Computed values

| crystal | space group | system | theory | result | observed |
|---|---|---|---|---|---|
| ordered Sn0.5Ge0.5 | Imm2, #44 | (001)-plane biaxial strain: +0.5% | vdW-DF-C09 | density of electronic states g(E) within roughly 0.2 eV on either side of the Fermi level 0.058 states/eV per atom | - |
| rock-salt VN | Fm-3m, #225 | - | GGA-PBE | density of electronic states g(E) within roughly 0.2 eV on either side of the Fermi level 0.866 states/eV per atom; mean Fermi speed 4.338 10⁵ m/s; Hill-averaged shear modulus G_H 162.6 GPa; VRH-averaged elastic modulus E 416.3 GPa; elastic tensor component C11 618.2 GPa; elastic tensor component C12 164.6 GPa | shear modulus = 159 GPa (isotropic average), Young's modulus = 357 GPa (NaCl type); VN (Fm-3m): C11 = 533 GPa (film, line-focus acoustic microscopy); VN (cubic, Fm-3m): C12 = 121 GPa (epitaxial single-crystal film on MgO(001), 1.2 um thick, SAW velocity directional variation) |
| Nb3VC2N2 | P3m1 | - | r²SCAN | density of electronic states g(E) within roughly 0.2 eV on either side of the Fermi level 0.550 states/eV per atom | - |
| Pt3Ga3BC | Amm2 | - | GGA-PBE | density of electronic states g(E) within roughly 0.2 eV on either side of the Fermi level 0.444 states/eV per atom | - |